Computed values

TaCu2In (Fm-3m), +1% biaxial strain in the (110) plane | r²SCAN+SOC | calculated band gap 0.0 eV
ordered Si0.5Ge0.5 (P-3m1), (0001) in-plane biaxial strain of +0.75% | TPSS (remark: doubtful: the gap is so narrow that the bands may be crossed or inverted) | calculated band gap 0.1 eV; vs observed: Si0.5Ge0.5 (alloy, amorphous): optical gap = 1.43 eV (film, hydrogenated a-Si,Ge:H, about 50 at.% Ge, magnetron sputtered, Tauc plot)
calcium sulfate (Pmn21) | r²SCANh | calculated band gap 7.7 eV
Zn2GeSiN4 (I-42m), -3% uniaxial deformation along [001] | evGW0@r²SCAN | calculated band gap 3.6 eV
rock-salt MgSe (Fm-3m), +1.5% biaxial strain in the (110) plane | DFT-HSE06 | calculated band gap 2.5 eV; vs observed: unstrained MgSe (zinc blende, F-43m): band gap = 4.05 eV (300 K)
Cu2CdSnSeSTe2 (Cm) | rSCAN | calculated band gap 0.0 eV
chalcopyrite zinc silicon arsenide, under 6 GPa | DFT-HSE06 | calculated band gap 1.7 eV; vs observed: ZnSiAs2 (chalcopyrite, I-42d) at ambient pressure: band gap = 1.74 eV (300 K)
Ti3N2 (R-3m), on the lattice of Hf3N2 | DFT (LDA) | calculated band gap 0.0 eV
wolframite-type ScTaO4 (P2/c), +1% uniaxial strain along [100] | revPBE0+SOC | calculated band gap 6.6 eV
Ti6AuPd (Pm-3) | DFT-HSE06 | calculated band gap 0.0 eV
CaLaCd2 (Fm-3m), on the lattice of CaLaRh2 | DFT-HSE06 | calculated band gap 0.0 eV
AlB4N5 (Imm2), under 12 GPa | MN15 | calculated band gap 6.4 eV
L21 MnRh2Ti | DFT-HSE06 | calculated band gap 0.0 eV
Y3Sc2InN6 (C2/m), +3.6% uniaxial deformation along [010] | DFT-HSE06 | calculated band gap 1.6 eV
Zr2V3Ir (R-3m) | HSEsol | calculated band gap 0.0 eV
tellurium trioxide (R-3c), +1% uniaxial deformation along [0001] | DFT-PBEsol | calculated band gap 1.3 eV; vs observed: unstrained TeO3 (VF3-type rhombohedral (phase I, beta-TeO3), R-3c): band gap = 3.25 eV (powder)